We ran rVV10 on C₃H₂F₆O₄S₂ (P2₁, no. 4) (at 4 GPa) and found that its calculated direct gap E_g,dir is 5.224 eV.
We ran r²SCAN+SOC on AgGaTe₂ (P4̄m2, no. 115) (remark: doubtful: the gap is so narrow that the bands may be crossed or inverted) and found that its calculated direct gap E_g,dir is 0.021 eV. In experiments on AgGaTe2 (I-42d), the band gap is 1.32 eV.
When NaN₃ (C2/m, no. 12) is calculated with r²SCANh, the calculated direct gap E_g,dir is 5.560 eV and the optical transition energy (median) is 7.139 eV.
When C₂H₇N₃Se₂ (P1̄, no. 2) is calculated with HSE06+D3, the calculated direct gap E_g,dir is 2.057 eV.
We ran HSE06 on H₈NC₃Cl (P2₁/c, no. 14) (+2.4% uniaxial strain along [010], other dimensions held) and found that its calculated direct gap E_g,dir is 7.061 eV and its hole conductivity effective mass (directional harmonic mean) is 3.394 m0.
We ran HSE06 on Sr2Pb4O4BrCl3 (P1) and found that its calculated direct gap E_g,dir is 3.464 eV.
We ran HSE06 on Pb₂Y₂ZnW₂O₁₂ (R3̄, no. 148) (-0.5% biaxial strain in the (0001) plane) and found that its calculated direct gap E_g,dir is 3.821 eV.
We ran sX-LDA on Ag₂ScInS₄ (P222₁, no. 17) and found that its calculated direct gap E_g,dir is 2.309 eV.
When NaLi₂IrH₆ (P3̄m1, no. 164) is calculated with PBEsol, the calculated direct gap E_g,dir is 3.343 eV.
We ran HSE06 on Pb₅SSe₄ (C2/m, no. 12) (+1% biaxial strain in the (001) plane) and found that its calculated direct gap E_g,dir is 0.856 eV, its E_strain is 1.787 meV atom⁻¹ and its avg. in-plane stress (+ = tension) is 1.009 GPa.
We ran PBEsol on C40 CrSi2 (P6222) (+1% uniaxial strain along [11-20]) and found that its calculated direct gap E_g,dir is 0.502 eV. Experimentally, unstrained CrSi2 (P6222) has a smallest direct gap of 0.67 eV (optical absorption).
We ran HSE06 on FeSbTe (P21/c) (+1.5% uniaxial strain along [100]) and found that its calculated direct gap E_g,dir is 1.014 eV, its hole conductivity effective mass (directional harmonic mean) is 0.439 m0, its E_strain is 2.760 meV atom⁻¹ and its applied uniaxial stress (σ > 0 for tension) is 3.016 GPa.
When Cd2HgSe2Te (P3m1) is calculated with HSEsol, the calculated direct gap E_g,dir is 0.293 eV and the optical transition energy (median) is 4.085 eV.
When Ag2SnCl6 (R-3) (-1% biaxial strain in the (0001) plane) is calculated with HSE06+D3(BJ), the calculated direct gap E_g,dir is 3.323 eV.
We ran SCAN+rVV10 on Ba₂LaNbO₆ (C2/m, no. 12) (+3% shear strain between [010] and [100]) and found that its calculated direct gap E_g,dir is 3.736 eV.
We ran r²SCAN+rVV10 on BiAs₂InSe₂Te₄ (Pm, no. 6) (+3% biaxial strain in the (001) plane, other dimensions held) and found that its calculated direct gap E_g,dir is 0.482 eV.
When Pb₃Ge₅Se₂Te₆ (Cm, no. 8) is calculated with sX-LDA, the calculated direct gap E_g,dir is 0.622 eV.
When tetradymite (Bi₂Te₂S) is calculated with B1WC, the calculated direct gap E_g,dir is 0.762 eV. Experiment gives it a band gap of 0.22 eV (polycrystal, from the Seebeck coefficient against temperature).
When C₁₈H₁₄O₂Se₂ (P1̄, no. 2) (at 1 GPa) is calculated with HSE06+D3(BJ), the calculated direct gap E_g,dir is 1.389 eV.
When CsAlAsH (P3m1, no. 156) is calculated with HSE06, the calculated direct gap E_g,dir is 2.687 eV.
We ran HSE06 on HgAl₂O₄ (P4̄2m, no. 111) and found that its calculated direct gap E_g,dir is 3.123 eV.
We ran MN15 on MgAg2SnSe4 (I-4) and found that its calculated direct gap E_g,dir is 2.542 eV.
When In₂Ga₃As₅ (Imm2, no. 44) (+1% biaxial strain in the (001) plane) is calculated with evGW0@r²SCAN, the calculated direct gap E_g,dir is 0.781 eV. Experimentally, Ga0.6In0.4As (alloy, F-43m) has a band gap of 0.9 eV (polycrystal, direct, n-type, extrapolated to 0 K, optical absorption).
When WO₃ (P4̄2₁m, no. 113) (-1.6% uniaxial strain along [001]) is calculated with PBEsol, the calculated direct gap E_g,dir is 1.318 eV. When unstrained WO3 (P21/c) is measured, the smallest direct gap is 3.5 eV (direct optical gap, photoelectrochemical).